First-principles data

formula	symmetry	system	experiment	functional	remark	result
Hg4TeSe2S	I-42m	(110) surface	-	r²SCAN+rVV10	-	surface energy γ 0.3 J m⁻²
SrAg2Bi2	P4/nmm	-	-	PBEsol	-	atomic volume 27 Å^3/atom
Ba₂HfS₄	I4/mmm, No. 139	-	-	r²SCAN+rVV10	-	atomic volume 27 Å^3/atom
chalcopyrite copper aluminum selenide	-	carriers: holes	-	a thermal average over PBEsol's bands (fitted to HSE06's, with spin-orbit coupling)	-	hole conductivity effective mass (HSE06 bands) 0.839 mₑ
Mg₂CdTe₃	Cc, No. 9	-	-	DD-RSH-CAM with spin-orbit coupling	-	computed difference between the lowest direct and fundamental band gaps (E_dir − E_g) in DD-RSH-CAM 0.00 eV
BaAu₂GeSe₄	I222, No. 23	-	-	AMSET (on HSE06's bands)	without piezoelectric scattering	μ_n (photodiode) 29.9 cm²/Vs; μ_h (photodiode) 28.0 cm²/Vs
YVFe₁₁(001)	Imm2, No. 44	-	-	r²SCAN	-	surface energy γ 2.2 J m⁻²
MgPdZn₂	I4/mmm, No. 139	-	-	r²SCAN+rVV10	-	a-axis plasma frequency 7.60 eV; unscreened plasma frequency along b 7.60 eV; c-axis plasma frequency 5.22 eV; maximum directional plasma frequency ω_p,max 7.60 eV
AcSiSe₃(011)	P2₁/c, No. 14	-	-	r²SCAN+D4	-	surface energy γ 0.5 J m⁻²
Fe₃CoB₄	Pm, No. 6	-	-	r²SCAN	-	⟨ε_2^inter⟩ (λ = 800–2500 nm) 44.9; ⟨σ_abs⟩/V over the 700–1350 nm band for a small sphere in H₂O 4.9 μm² per μm³; ⟨σ_abs⟩/V over the 400–700 nm band for a small sphere in H₂O 15.4 μm² per μm³
In₃AlSb₄	I4̄2m, No. 121	-	-	r²SCAN+rVV10	-	r2SCAN Boltzmann-transport lattice thermal conductivity κ_l along the best-conducting direction at 300 K 12.10 W/(m·K)
Mg2Si2SbP3	C2	(30-1) surface	-	r²SCAN	-	ionization potential (IP) 5.2 eV
Mn₄Al₃	C2/m, No. 12	-	-	r²SCAN	-	density 4.94 g/cm3; signed distance to the hull of all other phases (positive above) 112 meV atom⁻¹; E_coh per atom 3.56 eV atom⁻¹; DOS at the Fermi level 0.75 per eV per atom
NdTh₂As₃	Immm, No. 71	-	-	r²SCAN	-	bulk resistivity at room temperature 17 μΩ cm
Cu₂In₂Se₃S	C2, No. 5	-	CuInSe1.5S0.5 (alloy, I-42d): band gap = 1.1 eV (film, 295 K, optical transmission)	HSE06	-	computed minimum direct band gap 0.88 eV; bandgap calculated with spin–orbit coupling (SOC) 0.82 eV
YB	R3̄m, No. 166	-	-	r²SCAN+D4	-	shear modulus 31 GPa; elastic modulus (E) 82 GPa